| formula | space group | measured | theory | result |
|---|---|---|---|---|
| Bi1 O3 Rb1 Sr1 | P-3, trigonal | - | DFT-r2SCAN | r2SCAN-calculated ε_inf 3.43 |
| Br1 H2 Li1 Sr1 | P4mm, tetragonal | - | DFT-r2SCAN | ΔEf -1.1 eV/atom |
| In2 Y1 | Cmmm, orthorhombic | - | phonons alone in PBEsol, at 300 K | electron mean free path λ (300 K) 8.3 nm |
| Hf2 N2 S1 | P-3m1, trigonal | - | DFT-r2SCAN | ρ_calc 9.73 g/cm³; energy relative to competing phases 15 meV per atom; cohesive energy 7.03 eV/atom |
| tetragonal erbium phosphate | - | formation enthalpy -3.429 eV/atom (powder, 298 K, oxide-melt drop solution calorimetry) | DFT-r2SCAN | ΔEf -3.3 eV/atom |
| La1 O6 Ta1 Th1 | P321, trigonal | - | DFT-r2SCAN | electronic part of the relative permittivity (εel) 4.30; min. optical phonon freq. (Γ point) 45 1/cm; max. Gamma-point phonon frequency (incl. LO/TO splitting) 748 1/cm; mean wavenumber of the polar vibrational modes 104 1/cm |
| Ga1 Pd2 Sr1 | R-3m, rhombohedral | - | r2SCAN, from the optical spectrum | Drude plasma frequency 5.95 eV |
| rubidium tantalate | Pm-3m, cubic | - | DFT-r2SCAN | electronic part of the relative permittivity (εel) 5.16; min. optical phonon freq. (Γ point) -141 1/cm; max. Gamma-point phonon frequency (incl. LO/TO splitting) 728 1/cm |
| MoSeS | P63mc | - | a calculation of effective masses (r2SCAN on HSE06+D3's structure, without spin-orbit coupling) | hole effective mass in the lightest direction 0.62 m_e; maximum eigenvalue of the hole effective-mass tensor 1.18 m_e; VB1–VB2 splitting at the VBM 0.82 eV; minimum CB to CB+1 separation ΔE_min around the CBM 0.71 eV; minimum energy spacing between the highest and second-highest valence bands near the band edge 0.34 eV |
| YMg2S3 | C2/m | - | DFT-r2SCAN | ρ_calc 3.41 g/cm³; energy relative to competing phases 130 meV per atom; cohesive energy 4.48 eV/atom; density of states at the Fermi level 0.38 per eV per atom |
| B2 C4 Ca1 | Amm2, orthorhombic | - | DFT-HSE06 | calculated minimum direct band gap 0.33 eV; ρ_calc 2.30 g/cm³; energy relative to competing phases -24 meV per atom |
| As1 Rh1 Te1 | P2_13, cubic | - | DFT-r2SCAN | calculated minimum direct band gap 1.07 eV |
| Cd2 O6 Sb1 Sc1 | R-3, rhombohedral | - | DFT-HSE06 | calculated band gap 3.7 eV |
| O5 Pr4 Se1 | Cm, monoclinic | - | DFT-r2SCAN | ΔEf -3.3 eV/atom |
| CaIrIn4 | Pmma | - | PBEsol, quasi-harmonic to first order | PBEsol coefficient of linear thermal expansion (CLTE) at 300 K, averaged over the three axes 13.9 ppm/°C; average linear thermal expansion coefficient from 300 to 1000 K calculated with PBEsol 14.3 ppm/°C; average Grüneisen parameter at 300 K (PBEsol) 1.69; (∂P/∂T)_V at 300 K from PBEsol 3.00 MPa/K |
| TiAl2 | I41/amd | - | DFT-r2SCAN | total magnetic moment per atom 0.0 μB/atom |